Calculated properties

NaCaAlTeO6 in P21 by r2SCAN+rVV10 → B0 173 GPa
EuZnIn12Se7S7 in P1 by r2SCAN+rVV10 → volumetric mass density 4.98 g/cc, E_compound − E_competing phases 160 meV/atom, cohesive energy per atom 3.39 eV atom⁻¹
RhTc2O6 in P-31m by r2SCAN → shear elastic modulus 66 GPa, elastic modulus (E) 183 GPa
NaY2OF5 in P3m1 by r2SCAN → volumetric mass density 4.26 g/cc, E_compound − E_competing phases 77 meV/atom, cohesive energy per atom 5.84 eV atom⁻¹
CrSi2P4 in R3m by HSE06 → calculated electronic band gap 0.86 eV
AcCuAs2 (101) in P21/m by r2SCAN+rVV10 → γ_surf 1.01 J/m²
Ba2AgScO4 (110) in P4/mmm by r2SCAN → γ_surf 0.84 J/m²
Sr3La8Al16Th5O48 in I-42m by r2SCAN → volumetric mass density 7.14 g/cc, E_compound − E_competing phases 64 meV/atom, cohesive energy per atom 6.80 eV atom⁻¹, DOS at EF 0.13 per eV per atom
Sc2WO6 in P21/c by r2SCAN → formation energy per atom -3.17 eV atom⁻¹
La3Bi5O8I4Cl4 in Cmm2 by a fit to the RPA's screening (on r2SCAN's bands) → screening wavenumber 1.28 Å⁻¹
Ni2PtGa3 (106) in P212121, ISPIN = 1 by r2SCAN → WF 4.76 eV
Hf5Ti4N10 in P2/m by r2SCAN → volume 11.2 Å3/atom
Pd5GeTe2 in I4/mmm by r2SCAN → formation energy per atom -0.37 eV atom⁻¹
Tl2ThTe3 in C2/m by r2SCAN+rVV10 → shear elastic modulus 15 GPa, elastic modulus (E) 40 GPa
Cu2CdGe3S8 (100) in P1 by r2SCAN → γ_surf 0.40 J/m²
K2W2O7 in Cmc21 by r2SCAN → formation energy per atom -2.39 eV atom⁻¹
Ag2BeSiSe2S2 in P1 by r2SCAN+rVV10 → total magnetic moment per atom 0.00 μ_B/atom
Na2Ti6O13 in C2/m by HSE06 → volume 12.1 Å3/atom [expt.: volume = 12.20 Å³/atom (diffraction)]
Ni5Zn8 (110) in I-43m by r2SCAN → r²SCAN adsorption energy E_ads of molecularly adsorbed H2O -0.45 eV
LiCaMg4Cr4Si5O20(AsO4) in C2 by r2SCAN+U → volumetric mass density 3.91 g/cc, E_compound − E_competing phases 49 meV/atom
ScBeAlSiC3 in P63mc by G0W0 from r2SCAN → calculated spin-orbit-corrected G0W0 minimum direct gap 2.26 eV, calculated offset of the smallest direct gap above the band gap in G0W0 with SOC 1.31 eV
Ra2PdO3 in Immm by r2SCAN+rVV10 → volume 18.6 Å3/atom
Be3Ga2Si6O18 in P6/mcc by r2SCAN → total magnetic moment per atom 0.00 μ_B/atom
YAl3C3 in P63/mmc by r2SCAN+rVV10 → shear elastic modulus 147 GPa, elastic modulus (E) 343 GPa
Ce5Cu2Th2O16 in Fddd by r2SCAN+U (remark: the magnetic order is undecided) → largest local moment 0.61 μ_B, magnetization 0.00 T, magnetic energy difference ΔE = E_other − EFM (lowest-energy other order) 0.0 meV per magnetic atom
Ga2GeO5 in C2/c by r2SCAN → volumetric mass density 6.20 g/cc, E_compound − E_competing phases 27 meV/atom, cohesive energy per atom 4.89 eV atom⁻¹ [expt.: Ga2GeO5 (Pnnm): density = 4.98 g/cm³]
MoSi62Sb in R3m by r2SCAN → volumetric mass density 2.49 g/cc, E_compound − E_competing phases 77 meV/atom, cohesive energy per atom 4.59 eV atom⁻¹
K2RuH6 in Fm-3m by r2SCAN+rVV10 (remark: the magnetic order is undecided) → total magnetic moment per atom 0.00 μ_B/atom
BaPdCu in Imma by r2SCAN+rVV10 → volume 20.6 Å3/atom
K4BeP2 in R-3m, silicon on the phosphorus site by r2SCAN, against HSE06's band edges → EA − EV 1.71 eV
Cu2SO4 in Fddd by r2SCAN → shear elastic modulus 23 GPa, elastic modulus (E) 60 GPa
BaCa2H5F in P4/nmm by r2SCAN → calculated electronic band gap 1.29 eV